Simulation summary

| crystal | space group | system | functional | remark | calculated smallest direct gap [eV] | observed |
|---|---|---|---|---|---|---|
| α-SnS | Pnma | - | vdW-DF-cx | - | 0.76 | smallest direct gap 1.3 eV (orthorhombic, bulk) |
| BeBr2 | Ibam | - | PBE+D3 | - | 5.51 | - |
| Na1 P2 S6 Sm1 | P2$_{1}$/c | on the r2SCAN structure | TASK | 4f levels left out | 3.86 | - |
| Pb1 Te3 Tl4 | I4/mcm | - | PBE0 | - | 0.95 | band gap 0.19 eV (tetragonal, single crystal, ellipsometry / UV-vis diffuse reflectance) |
| As1 Na1 S2 | P2$_{1}$/c | on the r2SCAN structure | QSGW with the vertex | - | 2.70 | band gap 2.23 eV |
| ScAlO3 perovskite | Pnma | - | HSEsol | - | 6.81 | - |
| spherocobaltite (CoCO$_{3}$) | - | - | B3LYP | - | 4.54 | - |
| O12 Rb2 Se4 Zn3 | P2$_{1}$/c | on the r2SCAN structure | LAK | - | 4.63 | - |
| rock-salt KBr | - | on the r2SCAN+rVV10 structure | r2SCAN0 | - | 6.73 | band gap 7.4 eV |
| Ba2 Cl1 Cs1 S4 Sn1 | P2$_{1}$/c | on the r2SCAN+rVV10 structure | B3LYP | - | 4.07 | - |
| B4 C1 | Cm | - | r2SCANh | - | 4.12 | B4 C1 (R-3m): band gap 2.09 eV (optical measurements) |
| orthorhombic Al$_{2}$W$_{3}$O$_{12}$ | - | - | revPBE | - | 4.48 | - |